First-principles data

Calculations on SrCaZrFeO₆ (space group F-43m) with DFT-PBEsol yield a DOS near EF (about ±0.2 eV) of 0.348 states/eV per atom, a spin polarization near the Fermi level of -100 % and a highest spin magnetic moment among all atomic sites of 1.692 μB.
With DFT (LDA), we obtain for Ge₄SSe₂Te (space group Pm) ([100] axis strained uniaxially by -1%) a calculated band gap of 0.58 eV.
Calculations on Cd₂MnSeTe₂ (space group Imm2) with DFT-PBEsol yield an a-axis lattice constant of 4.456 angstrom, a cell length b of 4.467 angstrom, a c lattice constant of 18.51 angstrom, a density ρ of 5.535 g/cm^3, an average nearest-neighbor distance of 2.671 angstrom and a shortest bond length from Mn to its first coordination sphere of 2.534 angstrom.
Calculations on NbMoS₃Se (space group P3m1) (+2.4% biaxial (10-10) strain at constant perpendicular cell length) with rev-vdW-DF2 yield a DOS near EF (about ±0.2 eV) of 0.478 states/eV per atom, an E_strain of 7.552 meV per atom and a mean in-plane stress (negative in compression) of 2.683 GPa.
With GW (G₀W₀@PBE), we obtain for FeSi-type ruthenium monosilicide (space group P2₁3) a calculated minimum direct band gap of 0.479 eV. When RuSi (P213) is measured, the band gap is 0.26 eV (electrical transport).
With HSE06@PBE, we obtain for a 2D sheet of GeSSe (remark: doubtful) an electron affinity χ of 5.77 eV.
With MEAM (force field), we obtain for Co₂Ni₂Al₃ (space group R-3m) a softest optical mode frequency at q = 0 (negative if unstable) of 69.58 1/cm.
Calculations on Hf₂V₂N₃ (space group R3m) with TPSS yield a DOS near EF (about ±0.2 eV) of 0.399 states/eV per atom.
With r2SCAN+rVV10, we obtain for WMoTe₄ (space group P-6m2) (remark: doubtful) a mh* (harmonic average over directions) of 0.544 m_0.
With DFT-r2SCAN, we obtain for Na₂GeS₃ (space group Cmc2₁) a formation enthalpy of -0.99 eV per atom.
With MACE-MPA-0 (machine-learned potential), we obtain for FeIr₂Ni₄Ge (space group P4/mmm) ((100)-plane biaxial strain: -1.5%) a V/N of 12.2 Å³/atom.
With PET-OMat-S (machine-learned potential), we obtain for In₂AuSb₃ (space group Cc) a V/N of 34.3 Å³/atom.
Calculations on B4 magnesia ((11-20)-plane biaxial strain: +3%) with DFT-PBEsol yield an a-axis lattice constant of 3.354 angstrom, a c lattice constant of 5.166 angstrom, a density ρ of 2.740 g/cm^3, an average nearest-neighbor distance of 1.990 angstrom, a shortest bond length from O to its first coordination sphere of 1.990 angstrom and a distance from oxygen to the furthest atom in its first coordination sphere of 2.010 angstrom. Experimentally, unstrained MgO (magnesia, Fm-3m) has a density of 3.58 g/cm³.
Calculations on Hf₄Al₃C₆ (space group P6₃/mmc) with DFT-r2SCAN (remark: doubtful) yield a c lattice constant of 32.67 angstrom.
Calculations on Cd2P2O7 (space group C2/m) (on the lattice of Cd2V2O7) with DFT-PBE yield an average nearest-neighbor distance of 1.700 angstrom and an avg. NN distance at the P site (4 neighbors) of 1.572 angstrom.
Calculations on T-lanthanum cuprate (space group I4/mmm) (+3.6% biaxial (110) strain at constant perpendicular cell length) with PET-MAD-S 1.6 (machine-learned potential) yield an E_strain of 33.71 meV per atom and a mean in-plane stress (negative in compression) of 10.34 GPa.